PET-OMat-S (machine-learned potential) predicts that wurtzite aluminium antimonide (P6<sub>3</sub>mc) (uniaxial strain ε = -1.5% along [0001]) (remark: without LO-TO splitting) has a highest Γ-point phonon frequency of 316 cm^-1. When unstrained AlSb (F-43m) is measured, the highest zone-centre phonon is 319 cm⁻¹ (infrared reststrahlen reflectivity).
DFT (LDA) gives a sheet of C (+1.5% biaxial strain in its plane) an energy difference ΔE with respect to the unstrained lattice of 15.19 meV/atom and an average in-plane stress (tensile positive) of 6.041 N/m.
DFT-PBE predicts that aluminium diboride (P6/mmm) (-1.5% (0001) biaxial strain) has a calculated bandgap of 0.00 eV.
WC predicts that RbLaAu4O8 (I-4) (-2.4% biaxial strain in the (001) plane) (remark: doubtful) has a hole effective mass m<sub>h</sub>* harmonically averaged over directions of 3.836 m_e.